Calculated properties

[PET-OMAD-S (machine-learned potential)] zincblende TiN: average volume per atom = 12 Å³ per atom; vs experimental value: TiN (Fm-3m): volume = 9.49 Å³/atom (diffraction)
[OFR2] tetragonal FrNaCuPo2 (I-4m2): average volume per atom = 33 Å³ per atom
[DFT-HSE06] tetragonal Bi2AsN (P4/mmm): average volume per atom = 22 Å³ per atom
[PET-OMat-S+D3(BJ) (machine-learned potential)] tetragonal Be2SnGeP4 (I-4), ε_biax = -1.5% in the (001) plane: average volume per atom = 18 Å³ per atom
[DFT-HSE06] trigonal HfCr2SiC4 (P3m1): average volume per atom = 11 Å³ per atom
[DFT-PBEsol] rocksaline MgMoN2, uniaxial [0001] strain of +1%: average volume per atom = 10 Å³ per atom; vs experimental value: unstrained MgMoN2 (P63/mmc): volume = 9.68 Å³/atom (298 K, diffraction)
[HSE12s] ScIn2Al (P4/mmm): average volume per atom = 21 Å³ per atom
[DFT-PBEsol] monoclinic Ge5Si3 (Cm), ε_biax = +2% in the (010) plane: average volume per atom = 22 Å³ per atom
[SOGGA] tetragonal Au2CdZn (P4/mmm): average volume per atom = 17 Å³ per atom
[HISS] orthorhombic Ca3SeC3 (Cmmm): average volume per atom = 21 Å³ per atom
[Stillinger-Weber (force field)] trigonal Hg2Zn4S3Se3 (P3m1), uniaxial [0001] strain of +1%: average volume per atom = 23 Å³ per atom
[DFT-PBEsol] β-Sn (I41/amd): average volume per atom = 27 Å³ per atom; vs experimental value: volume = 27.05 Å³/atom (diffraction)